Formula	Symmetry	Case	Functional	Remark	Result	experimental value
In3Al2P2As3	Cm	S substituting for As (next to 3 Al and 1 In), 16.7% S	LDA (VWN)	-	calculated largest energy gap near the Fermi level 0.449 eV; calculated energy gap between occupied and unoccupied states 0.000 eV	-
trigonal Pb3S2Se	P-3m1	-	DFT-PBE	-	E_f -0.55 eV per atom	-
IrRu2NiGe2	P-4m2	(001) surface, 12.5 Å film	DFT-PBE	-	average distance from each atom to its closest neighbor 2.524 Å; distance between the top and bottom atomic planes of the slab 10.09 Å; shortest interatomic distance 2.413 Å	-
monoclinic ordered GeS0.5Se0.5	P21/m	two-dimensional crystal, 4-layer	DFT (LDA)	-	valence band maximum below the vacuum level 5.02 eV	GeS0.5Se0.5 (alloy, Pnma): ionisation energy = 5.6 eV (XPS)
monoclinic YNbO4 (yttrium niobate)	P21	(100) surface plane, 5.2-Å-thick slab	DFT-PBE	-	EA 3.99 eV	-
rhombohedral ordered Mg0.25Zn0.75O	R-3m	fluorine substitutional on oxygen (next to 6 Zn), 1 in every 16 substituted	DFT-PBE	-	unit cell dimension a 3.073 Å; unit cell dimension c 30.09 Å; mean distance between the dopant and its 6 nearest neighbours 2.282 Å; per-atom volume change ΔV/V_0 2.373 %	-
6R-calcium disilicide	R-3m	arsenic substitutional on silicon (site 1 of 2), 1 in every 16 substituted	WC	doubtful: it includes the strain energy of another functional's geometry	substitution energy E_sub 0.21 eV	-
zinc-blende aluminum phosphide	-	-	HSE06@PBE	-	calculated largest energy gap near the Fermi level 2.407 eV; calculated energy gap between occupied and unoccupied states 2.407 eV	band gap = 2.45 eV (300 K, indirect absorption edge)
trigonal GeBi2Sb2S7	P3m1	neutral interstitial hydrogen, supercell of 36 atoms	r2SCAN+rVV10	doubtful: the moment doesn't fit the electron count, so bands are partly filled on this k-mesh	net spin magnetic moment per cell 0.625 μB; maximum atom-resolved spin moment 0.063 μB	-
Ga2AlInAs3Sb	Pmm2	-	PET-OMAD-S (machine-learned potential)	-	bulk modulus B 57 GPa	-
GeSi2	C2/m	(100) surface, 11.8 Å film, hydrogen-capped	HSE06@PBE	-	calculated direct gap E_g,dir 1.592 eV	-
trigonal Al3CuIr	P3m1	-	DFT (LDA)	doubtful: it includes the strain energy of another functional's geometry	E_f -0.59 eV per atom	-